hafnium telluride HfTe2 (space group #186), -2% biaxial strain in the (0001) plane; optB88-vdW (remark: without LO-TO splitting); highest phonon wavenumber at q = 0 (without LO–TO splitting): 182 cm^-1
MgZn4S3Te2 (space group #119); r2SCAN (remark: without LO-TO splitting); highest phonon wavenumber at q = 0 (without LO–TO splitting): 340 cm^-1
TaB4 (space group P63/mmc); PET-OMAD-S (machine-learned potential) (remark: without LO-TO splitting); highest phonon wavenumber at q = 0 (without LO–TO splitting): 926 cm^-1
Re-Ga compound Re5Ga (space group #65), +3% biaxial strain in the (100) plane, other dimensions held; PBEsol (remark: without LO-TO splitting); highest phonon wavenumber at q = 0 (without LO–TO splitting): 182 cm^-1
MgHg3S2Se2 (space group #160); MACE-MPA-0 (machine-learned potential) (remark: without LO-TO splitting); highest phonon wavenumber at q = 0 (without LO–TO splitting): 277 cm^-1
Pt3Cu2Ge (space group Cmmm); MACE-MPA-0 (machine-learned potential) (remark: without LO-TO splitting); highest phonon wavenumber at q = 0 (without LO–TO splitting): 197 cm^-1
ScBiSbInO6 (space group R3), at 8 GPa; r2SCAN (remark: without LO-TO splitting); highest phonon wavenumber at q = 0 (without LO–TO splitting): 701 cm^-1
MnP-type NiSi; PBEsol (remark: without LO-TO splitting); highest phonon wavenumber at q = 0 (without LO–TO splitting): 413 cm^-1 [measured: NiSi (Pnma): highest zone-centre phonon = 398 cm⁻¹ (film, Raman scattering at room temperature)]
Sn2O3 (space group C2/m); MACE-MPA-0+D3(BJ) (machine-learned potential) (remark: without LO-TO splitting); highest phonon wavenumber at q = 0 (without LO–TO splitting): 572 cm^-1
MgCd3Zn2Se6 (space group P3m1), +0.8% biaxial strain in the (11-20) plane; PET-OMat-S (machine-learned potential) (remark: without LO-TO splitting); highest phonon wavenumber at q = 0 (without LO–TO splitting): 290 cm^-1
In3GaN2As2 (space group #35); PET-OMat-S (machine-learned potential) (remark: without LO-TO splitting); highest phonon wavenumber at q = 0 (without LO–TO splitting): 427 cm^-1
francium silver gallium fluoride Fr2AgGaF6 (space group #225), +1.5% biaxial strain in the (111) plane; HSE03 (remark: without LO-TO splitting); highest phonon wavenumber at q = 0 (without LO–TO splitting): 491 cm^-1